Simulation summary

When FrCuF5 (space group No. 71) is calculated with r2SCAN, the maximum phonon wavenumber is 687 cm-1 and the highest zone-center longitudinal optical phonon frequency is 678 cm-1.
In experiments on TiSi2 (Fddd), the Debye temperature is 727 K (single crystal, from elastic constants, Hill average of Nakamura's measured single-crystal elastic constants). When C54 TiSi2 (space group Fddd) is calculated with r2SCAN, the maximum phonon wavenumber is 443 cm-1, the mean phonon frequency is 281 cm-1, the first-moment Debye temperature is 539 K, the width of the widest forbidden frequency range between phonon bands is 0 cm-1, the ZPVE is 52.3 meV per atom and the c_V(298 K) is 0.614 J/(g K).
We ran r2SCAN+U on Zn3MnFe8O16 (space group No. 115) and found that its maximum phonon wavenumber is 657 cm-1, its mean phonon frequency is 349 cm-1, its first-moment Debye temperature is 670 K, its width of the widest forbidden frequency range between phonon bands is 0 cm-1, its ZPVE is 65.0 meV per atom and its c_V(298 K) is 0.569 J/(g K).
We ran r2SCAN on Zn4B6O12Se (space group No. 217) and found that its maximum phonon wavenumber is 1151 cm-1, its highest zone-center longitudinal optical phonon frequency is 1138 cm-1, its mean phonon frequency is 565 cm-1, its first-moment Debye temperature is 1084 K, its width of the widest forbidden frequency range between phonon bands is 0 cm-1 and its ZPVE is 105.0 meV per atom.
When MnGaSe3 (space group Cmc21) is calculated with r2SCAN+rVV10, the maximum phonon wavenumber is 277 cm-1, the mean phonon frequency is 153 cm-1, the first-moment Debye temperature is 294 K, the width of the widest forbidden frequency range between phonon bands is 17 cm-1, the ZPVE is 28.5 meV per atom and the c_V(298 K) is 0.327 J/(g K).
We ran r2SCAN on BaNb2O6 (space group No. 55) and found that its maximum phonon wavenumber is 879 cm-1, its highest zone-center longitudinal optical phonon frequency is 845 cm-1, its mean phonon frequency is 343 cm-1, its first-moment Debye temperature is 658 K, its width of the widest forbidden frequency range between phonon bands is 0 cm-1 and its ZPVE is 63.8 meV per atom.
We ran r2SCAN on Ca3VN3 (space group No. 63) and found that its maximum phonon wavenumber is 831 cm-1, its highest zone-center longitudinal optical phonon frequency is 827 cm-1, its mean phonon frequency is 322 cm-1, its first-moment Debye temperature is 617 K, its width of the widest forbidden frequency range between phonon bands is 202 cm-1 and its ZPVE is 59.8 meV per atom.
When NaLa2IrO6 (space group P21/c) is calculated with r2SCAN, the maximum phonon wavenumber is 680 cm-1, the mean phonon frequency is 307 cm-1, the first-moment Debye temperature is 589 K, the width of the widest forbidden frequency range between phonon bands is 69 cm-1, the ZPVE is 57.1 meV per atom and the c_V(298 K) is 0.344 J/(g K).
As measured, InSe (hexagonal) has a Debye temperature of 190 K. We ran r2SCAN+rVV10 on InSe (space group No. 59) and found that its maximum phonon wavenumber is 240 cm-1, its mean phonon frequency is 114 cm-1, its first-moment Debye temperature is 220 K, its width of the widest forbidden frequency range between phonon bands is 22 cm-1, its ZPVE is 21.3 meV per atom and its c_V(298 K) is 0.249 J/(g K).
We ran r2SCAN+rVV10 on Fe2SeS (space group P4mm) and found that its maximum phonon wavenumber is 354 cm-1, its highest zone-center longitudinal optical phonon frequency is 354 cm-1, its mean phonon frequency is 201 cm-1, its first-moment Debye temperature is 387 K, its width of the widest forbidden frequency range between phonon bands is 17 cm-1 and its ZPVE is 37.5 meV per atom.
We ran r2SCAN on RuS2 (space group Pnnm) and found that its maximum phonon wavenumber is 471 cm-1, its mean phonon frequency is 300 cm-1, its first-moment Debye temperature is 576 K, its width of the widest forbidden frequency range between phonon bands is 0 cm-1, its ZPVE is 55.8 meV per atom and its c_V(298 K) is 0.377 J/(g K).
We ran r2SCAN on BaRhRuO6 (space group No. 149) (remark: may be too low, without LO-TO splitting) and found that its maximum phonon wavenumber is 657 cm-1.
When Sc2GaVO6 (space group No. 146) is calculated with r2SCAN+U, the maximum phonon wavenumber is 698 cm-1, the highest zone-center longitudinal optical phonon frequency is 698 cm-1, the mean phonon frequency is 367 cm-1, the first-moment Debye temperature is 704 K, the width of the widest forbidden frequency range between phonon bands is 0 cm-1 and the ZPVE is 68.3 meV per atom.
We ran r2SCAN+U on CrTiTaO6 (space group No. 102) and found that its maximum phonon wavenumber is 845 cm-1, its mean phonon frequency is 392 cm-1, its first-moment Debye temperature is 752 K, its width of the widest forbidden frequency range between phonon bands is 31 cm-1, its ZPVE is 72.9 meV per atom and its c_V(298 K) is 0.437 J/(g K).
When RbAuO2 (space group No. 63) is calculated with r2SCAN, the maximum phonon wavenumber is 673 cm-1, the highest zone-center longitudinal optical phonon frequency is 673 cm-1, the mean phonon frequency is 272 cm-1, the first-moment Debye temperature is 522 K, the width of the widest forbidden frequency range between phonon bands is 191 cm-1 and the ZPVE is 50.7 meV per atom.
We ran r2SCAN+U on ErCrTeO6 (space group No. 163) and found that its maximum phonon wavenumber is 749 cm-1, its mean phonon frequency is 397 cm-1, its first-moment Debye temperature is 762 K, its width of the widest forbidden frequency range between phonon bands is 64 cm-1, its ZPVE is 73.9 meV per atom and its c_V(298 K) is 0.367 J/(g K).
We ran r2SCAN+rVV10 on PtGe2Te2S2 (space group No. 12) (remark: may be too low, without LO-TO splitting) and found that its maximum phonon wavenumber is 350 cm-1.
When epsilon-Ag2V4O11 (space group No. 12) is calculated with r2SCAN, the maximum phonon wavenumber is 1027 cm-1, the mean phonon frequency is 370 cm-1, the first-moment Debye temperature is 709 K, the width of the widest forbidden frequency range between phonon bands is 47 cm-1, the ZPVE is 68.8 meV per atom and the c_V(298 K) is 0.536 J/(g K).
When SrAuIn (space group No. 62) is calculated with r2SCAN, the maximum phonon wavenumber is 146 cm-1, the mean phonon frequency is 90 cm-1, the first-moment Debye temperature is 173 K, the width of the widest forbidden frequency range between phonon bands is 0 cm-1, the ZPVE is 16.7 meV per atom and the c_V(298 K) is 0.184 J/(g K).
We ran r2SCAN+rVV10 on ordered AgGaTe0.5Se1.5 (space group No. 5) and found that its maximum phonon wavenumber is 261 cm-1, its highest zone-center longitudinal optical phonon frequency is 261 cm-1, its mean phonon frequency is 133 cm-1, its first-moment Debye temperature is 256 K, its width of the widest forbidden frequency range between phonon bands is 29 cm-1 and its ZPVE is 24.8 meV per atom.
We ran r2SCAN on NiAs-type NiBi and found that its maximum phonon wavenumber is 212 cm-1, its mean phonon frequency is 117 cm-1, its first-moment Debye temperature is 225 K, its width of the widest forbidden frequency range between phonon bands is 0 cm-1, its ZPVE is 21.8 meV per atom and its c_V(298 K) is 0.181 J/(g K).
We ran r2SCAN+U+rVV10 on Co(O2)F2 (space group No. 13) and found that its maximum phonon wavenumber is 1615 cm-1, its mean phonon frequency is 301 cm-1, its first-moment Debye temperature is 577 K, its width of the widest forbidden frequency range between phonon bands is 1110 cm-1, its ZPVE is 56.0 meV per atom and its c_V(298 K) is 0.810 J/(g K).
When BaAuF6 (space group No. 2) is calculated with r2SCAN, the maximum phonon wavenumber is 614 cm-1, the highest zone-center longitudinal optical phonon frequency is 612 cm-1, the mean phonon frequency is 243 cm-1, the first-moment Debye temperature is 466 K, the width of the widest forbidden frequency range between phonon bands is 88 cm-1 and the ZPVE is 45.2 meV per atom.
We ran r2SCAN+U on MnZrO3 (space group No. 161) and found that its maximum phonon wavenumber is 735 cm-1, its mean phonon frequency is 323 cm-1, its first-moment Debye temperature is 620 K, its width of the widest forbidden frequency range between phonon bands is 113 cm-1, its ZPVE is 60.1 meV per atom and its c_V(298 K) is 0.515 J/(g K).
When GaAlP2 (space group I-42d) is calculated with r2SCAN, the maximum phonon wavenumber is 476 cm-1, the highest zone-center longitudinal optical phonon frequency is 476 cm-1, the mean phonon frequency is 280 cm-1, the first-moment Debye temperature is 537 K, the width of the widest forbidden frequency range between phonon bands is 24 cm-1 and the ZPVE is 52.1 meV per atom.
When La3Cu3Bi4 (space group I-43d) is calculated with r2SCAN+rVV10, the maximum phonon wavenumber is 163 cm-1, the highest zone-center longitudinal optical phonon frequency is 163 cm-1, the mean phonon frequency is 105 cm-1, the first-moment Debye temperature is 201 K, the width of the widest forbidden frequency range between phonon bands is 7 cm-1 and the ZPVE is 19.5 meV per atom.
When Mo9Se11 (space group No. 176) is calculated with r2SCAN, the maximum phonon wavenumber is 306 cm-1, the mean phonon frequency is 170 cm-1, the first-moment Debye temperature is 326 K, the width of the widest forbidden frequency range between phonon bands is 8 cm-1, the ZPVE is 31.6 meV per atom and the c_V(298 K) is 0.270 J/(g K).
Experiment gives Sm2O3 (phase not stated) a Debye temperature of 426 K. When Sm2O3 (space group No. 12) is calculated with r2SCAN, the maximum phonon wavenumber is 607 cm-1, the highest zone-center longitudinal optical phonon frequency is 607 cm-1, the mean phonon frequency is 286 cm-1, the first-moment Debye temperature is 548 K, the width of the widest forbidden frequency range between phonon bands is 0 cm-1 and the ZPVE is 53.1 meV per atom.
When BaNi(SeO3)2 (space group No. 15) is calculated with r2SCAN+U, the maximum phonon wavenumber is 846 cm-1, the mean phonon frequency is 336 cm-1, the first-moment Debye temperature is 644 K, the width of the widest forbidden frequency range between phonon bands is 169 cm-1, the ZPVE is 62.4 meV per atom and the c_V(298 K) is 0.430 J/(g K).
When ErCoO3 (space group Pnma) is calculated with r2SCAN+U, the maximum phonon wavenumber is 700 cm-1, the highest zone-center longitudinal optical phonon frequency is 700 cm-1, the mean phonon frequency is 382 cm-1, the first-moment Debye temperature is 733 K, the width of the widest forbidden frequency range between phonon bands is 37 cm-1 and the ZPVE is 71.1 meV per atom.
We ran r2SCAN on CdSO4·H2O (space group No. 14) and found that its maximum phonon wavenumber is 3344 cm-1, its highest zone-center longitudinal optical phonon frequency is 3344 cm-1, its mean phonon frequency is 737 cm-1, its first-moment Debye temperature is 1414 K, its width of the widest forbidden frequency range between phonon bands is 1557 cm-1 and its ZPVE is 137.0 meV per atom.
We ran r2SCAN on Ta4Rh5Sb5 (space group No. 82) and found that its maximum phonon wavenumber is 263 cm-1, its highest zone-center longitudinal optical phonon frequency is 263 cm-1, its mean phonon frequency is 162 cm-1, its first-moment Debye temperature is 311 K, its width of the widest forbidden frequency range between phonon bands is 0 cm-1 and its ZPVE is 30.2 meV per atom.